1. NbMoCr₂Al₂C₂ (space group P3m1, no. 156): SevenNet-l3i5 (machine-learned potential) V/N 12.8 A^3/atom
2. platinum dibismuthide (space group P3̄m1, no. 164), P3̄m1 starting geometry: PET-MAD-S 1.6 (machine-learned potential) V/N 27.4 A^3/atom [lab value: PtBi2 (Pa-3): volume 25.08 Å³/atom (diffraction)]
3. Zr₂SiN₄ (space group I4̄2d, no. 122): PET-MAD-S 1.6 (machine-learned potential) V/N 12.6 A^3/atom
4. Zr₂Fe₃Ge (space group P6₃/mmc, no. 194): SevenNet-0 (machine-learned potential) V/N 15.0 A^3/atom